## ZrTaCoSi2 [I-4m2]
r2SCAN results
theoretical band gap: 0.00 eV

## W<sub>5</sub>As<sub>4</sub> [No. 87]
r2SCAN results
theoretical band gap: 0.00 eV

## ZrTiSnS<sub>6</sub> [No. 146]
HSE12s results
theoretical band gap: 1.34 eV

## Mn<sub>2</sub>AlB<sub>2</sub> MAB phase [No. 65], uud state
r2SCAN results
theoretical band gap: 0.00 eV
lab value: Mn2AlB2 (Cmmm): band gap = 0 eV (metallic, no gap)

## Fe2Co7Pd3 [Cm]
BEEF-vdW results
theoretical band gap: 0.00 eV

## Hf<sub>3</sub>Ni<sub>3</sub>Ge<sub>2</sub>Si [No. 189], +3.6% isotropic strain within the (10-10) plane
HSE06 results
theoretical band gap: 0.00 eV

## Ge3Sn4 [P-3m1]
PBEsol results
theoretical band gap: 0.00 eV

## Fe<sub>3</sub>Rh<sub>4</sub>Si [No. 139]
r2SCAN results
theoretical band gap: 0.00 eV

## TaPt<sub>2</sub>S<sub>4</sub>Te<sub>2</sub> [No. 12], +3% isotropic strain within the (001) plane
HSE06 results
theoretical band gap: 0.00 eV

## Zn<sub>5</sub>CdSiO<sub>8</sub> [No. 71]
HSE06 results
theoretical band gap: 2.43 eV

## MgPb2ZnS4 [I-4]
PBEsol0 results
remark: doubtful: the cell's symmetry or starting geometry may have kept it from a lower structure
theoretical band gap: 2.25 eV

## Ta<sub>2</sub>VFe<sub>3</sub> [No. 194]
AM05 results
theoretical band gap: 0.00 eV